DFT-PBE gives cubic perovskite CsCaF3 (Pm-3m) (+3.38% shear strain between [110] and [001]) (remark: without LO-TO splitting) a top zone-centre optical mode of 327 cm⁻¹.
When InF3 (R-3c) is measured, the band gap is 8.2 eV. GW (G0W0 from PBE) gives InF3 (Pm-3m) a computed lowest direct band-gap energy E$_{dir}$ of 7.830 eV.
DFT-PBE gives ordered Ge$_{0.5}$Si$_{0.5}$O$_{2}$ (C2) (-1.5% uniaxial strain along [100]) a strain-induced change in total energy of 0.710 meV per atom and a uniaxial stress (+ tensile, − compressive) of -0.841 GPa.
DFT (r2SCAN) predicts that Al2AsP (P3m1) has a computed lowest direct band-gap energy E$_{dir}$ of 2.351 eV.
rSCAN predicts that ordered PtSSe$_{0.25}$Te$_{0.75}$ (R3m) has a computed band-gap energy of 0.74 eV.
DFT (r2SCAN) gives Ni3Au (Pm-3m) an electronic density of states near the Fermi level (within about 0.2 eV) of 1.393 states/eV per atom, an average Fermi velocity of 2.541 10⁵ m/s, a spin polarisation of the electronic states near the Fermi level of -78.73 % and a maximum local spin moment of 0.771 μ_B.
SCAN predicts that BaInAs (barium indium arsenide) (P6$_{3}$/mmc) (remark: doubtful: it includes the strain energy of another functional's geometry) has a formation enthalpy of -0.73 eV per atom.
DFT-PBE predicts that K$_{2}$Si$_{3}$C (R32) has a formation enthalpy of 0.45 eV per atom.
HSE03 predicts that CsNS (Amm2) has a computed band-gap energy of 0.00 eV.
r2SCAN+rVV10 predicts that ordered GeSe$_{0.5}$Te$_{0.5}$ (Pmn2$_{1}$) (+1.12% shear strain between [001] and [010]) has a directional harmonic mean hole mass ⟨1/m$_{h}$*⟩⁻¹ of 0.203 m₀, a strain-induced change in total energy of 0.144 meV per atom and a shear stress σ$_{s}$ of 0.154 GPa.
DFT (LDA) predicts that B3 aluminium phosphide (-1.5% uniaxial strain along [110]) has a strain-induced change in total energy of 1.885 meV per atom and a uniaxial stress (+ tensile, − compressive) of -2.025 GPa.
DFT-PBE gives PbCaTi$_{2}$O$_{6}$ (lead calcium titanium oxide) (I$\bar{4}$2m) (remark: doubtful) an electron effective mass of 0.84 m₀.
DFT-PBE predicts that ordered In$_{0.5}$Al$_{1.5}$O$_{3}$ (R3) (on the lattice of GaAl3O6) has a stiffness matrix element C33 of 409.2 GPa, a stiffness matrix element C44 of 120.3 GPa, a Poisson's ratio (Voigt–Reuss–Hill average) of 0.290, a polycrystalline longitudinal sound velocity of 9.045 km/s, a transverse wave speed c$_{T}$ in a polycrystalline solid of 4.920 km/s and an elastic-constant Debye temperature T$_{D}$ of 783.5 K.
As measured, unstrained NaNO3 (calcite type (NaNO3 structure), hexagonal cell, R-3c) has a = 5.071, c = 16.818 Å (296 K). As measured, unstrained NaNO3 (soda niter, R-3c) has a density of 2.261 g/cm³ (from X-ray cell). DFT (r2SCAN) gives nitratine (sodium nitrate) (-0.5% uniaxial strain along [11-20]) a lattice parameter a of 5.068 Å, a c of 16.27 Å, a density of 2.348 g/cm³, a mean distance to the closest neighbouring atom of 1.479 Å, a shortest Na–X distance (X in the first shell) of 2.362 Å and a distance from sodium to the furthest atom in its first coordination sphere of 2.365 Å.
PET-MAD-S 1.6 (machine-learned potential) predicts that Hf5CN4 (R-3m) (-0.8% biaxial strain in the (0001) plane) has a strain-induced change in total energy of 1.855 meV per atom and an average in-plane stress (tensile positive) of -3.183 GPa.
As measured, Ag3Sb (Pmm2) has a = 3.008, b = 4.828, c = 5.214 Å (on the paper's own axes). As measured, unstrained Ag3Sb (dyscrasite, Pmm2) has a density of 9.74 g/cm³. DFT (r2SCAN) gives Ag$_{3}$Sb (silver antimonide) (Pmm2) (+1% biaxial strain in the (100) plane) a lattice parameter a of 3.152 Å, a b-axis lattice constant of 4.759 Å, a c of 5.293 Å, a density of 9.315 g/cm³, a mean distance to the closest neighbouring atom of 2.934 Å and a shortest Ag–X distance (X in the first shell) of 2.911 Å.